## Hf8C3N3 [C2/m, no. 12], C2/m-ordered, unlike-pair fraction 67%
SevenNet-0 (machine-learned potential) results
volume: 13.9 Å³ per atom

## SiGe [P-6m2], +1.6% biaxial strain in the (0001) plane
Tersoff (force field) results
energy relative to the unstrained cell: 6.634 meV/atom
mean in-plane stress, positive in tension: 3.047 GPa

## ZnSe [Fm-3m]
LDA results
density of states within about 0.2 eV of the Fermi level: 0.353 states/eV per atom
mean Fermi velocity: 5.264 10⁵ m/s
shear modulus (Hill average): 48.48 GPa
Young's modulus (Hill average): 123.9 GPa
elastic constant C11: 175.2 GPa
elastic constant C12: 51.53 GPa
experimental value: ZnSe (F-43m): shear modulus 29.1 GPa, Young's modulus 70.97 GPa

## MoSi2C3 [P3m1, no. 156]
SevenNet-l3i5 (machine-learned potential) results
lowest optical phonon at the zone centre (negative if imaginary): 27.74 cm⁻¹

## rocksalt PbTe, uniaxially strained by -1.2% along [001]
PBE results
remark: without LO-TO splitting
highest zone-center phonon frequency: 46 cm⁻¹
experimental value: unstrained PbTe (rocksalt, Fm-3m): highest zone-centre phonon 25.81 cm⁻¹ (single crystal, 100 K, inelastic neutron scattering)

## Na3As-type Na3Sb, under biaxial strain of -0.8% in the (0001) plane
PET-OMAD-S (machine-learned potential) results
volume: 28.5 Å³ per atom
experimental value: unstrained Na3Sb (P63/mmc): volume 29.48 Å³/atom (diffraction)

## CdZnO2 [P3m1, no. 156]
PBE results
formation energy: -1.16 eV per atom

## Hf3Si3P8 [Imm2, no. 44]
LDA results
formation energy: -0.34 eV per atom

## Ti4W3IrSi8 [Pm, no. 6], uniaxially strained by +1% along [010]
PBEsol results
lattice constant a: 5.916 Å
lattice constant b: 4.005 Å
lattice constant c: 9.560 Å
density: 8.503 g/cm³
mean distance to the nearest neighbour: 2.484 Å
shortest distance from Ir to its first shell of neighbours: 2.492 Å

## Li2S [Fm-3m, no. 225], fixed Li2Se cell
RPBE results
calculated band gap: 3.51 eV

## 2H-ScCuO2, under biaxial strain of -1.6% in the (0001) plane
PBE results
energy relative to the unstrained cell: 5.085 meV/atom
mean in-plane stress, positive in tension: -3.692 GPa

## CuAu-ordered InGaSb2 [P-4m2]
PET-MAD-S 1.6 (machine-learned potential) results
shear modulus (Hill average): 23.99 GPa
Young's modulus (Hill average): 60.94 GPa
elastic constant C11: 80.00 GPa
elastic constant C12: 18.19 GPa
elastic constant C13: 33.83 GPa
elastic constant C33: 65.85 GPa